{"compound": "Si2AsP", "system": "neutral P-on-As antisite (site 2 of 3) in a sheet, 36-atom cell", "method": "DFT-LDA", "remark": "doubtful", "ionization energy [eV]": 5.9}
{"compound": "AlN", "space_group": "Fm-3m, cubic", "method": "GGA-PBEsol", "average volume per atom [Å3/atom]": 8, "observed": "AlN (P63mc): volume 10.43 Å³/atom (diffraction)"}
{"compound": "NiAs-type SnCu", "method": "GGA-PBE", "ΔH_f [eV atom⁻¹]": 0.0}
{"compound": "SnGe₂SiO₈", "space_group": "P2, monoclinic", "system": "neutral Si_Ge center (site 1 of 2), 24-atom cell, from the pure elements", "method": "PBE+D3(BJ)", "remark": "doubtful: it includes the strain energy of another functional's geometry", "ΔE_f [eV]": -2.9}
{"compound": "GeSiO₄", "space_group": "I4₁md, tetragonal", "system": "Sb_Ge center, 1 in 6", "method": "DFT-LDA", "remark": "doubtful: it includes the strain energy of another functional's geometry", "substitution energy [eV]": 4.0}
{"compound": "PbSi4C5", "space_group": "R3m", "system": "neutral Si vacancy (site 4 of 4), 30-atom cell, from the pure elements", "method": "PET-OMat-S+D3(BJ) (machine-learned potential)", "ΔE_f [eV]": 7.3}
{"compound": "NaCl-type NaH(001) slab", "system": "21.5 Å film", "method": "GGA-PBEsol", "theoretical E_g (direct) [eV]": 3.762}
{"compound": "Mg₂CdZnO₄(11-20) slab", "space_group": "P3m1, trigonal", "system": "5.1 Å film", "method": "HSE06@PBE", "theoretical E_g [eV]": 3.1}
{"compound": "CoNi₃Si₈", "space_group": "C2/m, monoclinic", "system": "Pt_Ni center (site 2 of 2), 1 in 9", "method": "DFT-LDA", "unit cell dimension a [angstrom]": 6.568, "lattice parameter b [angstrom]": 3.787, "c [angstrom]": 12.61, "mean dopant-site bond length (CN = 8) [angstrom]": 2.448, "ΔV/V (per-atom volumes) [%]": 1.998}
{"compound": "Mo₂Te₃S", "space_group": "Cm, monoclinic", "system": "2D sheet, 2 layers", "method": "HSE06@PBE", "theoretical E_g [eV]": 1.2}
{"compound": "Pb₂O₃(010) slab", "space_group": "P2₁/c, monoclinic", "system": "11.5 Å film", "method": "WC", "remark": "doubtful: it includes the strain energy of another functional's geometry", "surface formation energy [J/m2]": 0.7}
{"compound": "YGaSc₂Al₂N₆", "space_group": "C2, monoclinic", "method": "GGA-PBE", "ΔH_f [eV atom⁻¹]": -1.2}
{"compound": "MoWSe₄", "space_group": "C2/m, monoclinic", "method": "rev-vdW-DF2", "remark": "doubtful: it includes the strain energy of another functional's geometry", "ΔH_f [eV atom⁻¹]": -0.6}
{"compound": "InC(0001) slab", "space_group": "P6₃/mmc, hexagonal", "system": "7.5 Å film", "method": "GGA-PBEsol", "theoretical E_g [eV]": 0.0}
{"compound": "WMoCuAl₅", "space_group": "P4/mmm, tetragonal", "system": "Sn_Al center (next to 8 Al and 4 W), 1 in 20", "method": "GGA-PBEsol", "unit cell dimension a [angstrom]": 3.782, "c [angstrom]": 8.220, "mean dopant-site bond length (CN = 12) [angstrom]": 2.858, "ΔV/V (per-atom volumes) [%]": 1.657}
{"compound": "Ba₅P₄(001) slab", "space_group": "Pnma, orthorhombic", "system": "8.4 Å film", "method": "GGA-PBEsol", "average nearest-neighbor distance [angstrom]": 2.917, "film thickness t from the outermost nuclear positions [angstrom]": 6.604, "shortest nearest-neighbor distance [angstrom]": 2.252}
{"compound": "chalcopyrite ZnSnP₂(110) slab", "space_group": "I-42d, tetragonal", "system": "4.0 Å film", "method": "GGA-PBEsol", "theoretical E_g (direct) [eV]": 1.466, "observed": "bulk ZnSnP2 (I-42d): band gap 1.45 eV (298 K)"}
{"compound": "Ni2SeTe", "space_group": "P4mm", "method": "PBE+D3(BJ)", "compression modulus [GPa]": 55}
{"compound": "Li2SnN2", "space_group": "P-3m1", "system": "(11-20) surface, 6.5 Å film", "method": "r²SCAN", "ionization energy [eV]": 4.5}
{"compound": "Ta2W", "space_group": "Fmmm", "system": "(100) surface, 9.7 Å film", "method": "EAM (force field)", "surface formation energy [J/m2]": 2.5}
{"compound": "WMoN2", "space_group": "P3m1", "system": "(11-20) surface, 7.2 Å film", "method": "GGA-PBE", "DOS near E_F (about ±0.2 eV) [states/eV per atom]": 0.433}
{"compound": "In2AlSb3", "space_group": "P3m1", "system": "(11-20) surface, 9.1 Å film", "method": "GGA-PBEsol", "theoretical E_g [eV]": 0.7}
{"compound": "θ-Al2O3", "space_group": "C2/m", "system": "neutral O vacancy (site 2 of 3), 60-atom cell, O-rich", "method": "r²SCAN", "ΔE_f [eV]": 6.8}
{"compound": "Ba3ZrSn2O9", "space_group": "P4/mmm", "system": "N substituting for O (site 1 of 4), 1 in 18", "method": "BLYP", "net magnetic moment of the simulation cell (spin only) [Bohr magnetons]": 1, "highest spin magnetic moment among all atomic sites [Bohr magnetons]": 0.802}